{"formula": "Gd2O3", "sg": "Ia-3", "case": "Cd substituting for Gd (site 2 of 2), 1 in 16", "xc": "DFT (r2SCAN)", "substitution energy [eV]": 8.01}
{"formula": "MoPt3Pd3", "sg": "P63/m, no. 176", "case": "(0001) facet, 6.7 Å thick film", "xc": "DFT (r2SCAN)", "density of states within about 0.2 eV of the Fermi energy [states/eV per atom]": 0.725}
{"formula": "BaSr2Si3O9", "sg": "R3m, no. 160", "xc": "hybrid DFT (HSE06)", "density [g/cm³]": 5.415, "⟨d_NN⟩ [Å]": 1.975, "cell parameter a [Å]": 5.394, "unit cell dimension c [Å]": 19.75, "avg. distance from Ba to its 12 NNs [Å]": 2.752, "avg. distance from Sr to its 12 NNs [Å]": 2.735}
{"formula": "MgCu2", "sg": "P63/mmc", "xc": "MS-PBEl", "calculated band gap [eV]": 0.00, "experimental value": "MgCu2 (Fd-3m): band gap 0 eV (a metal, no gap)"}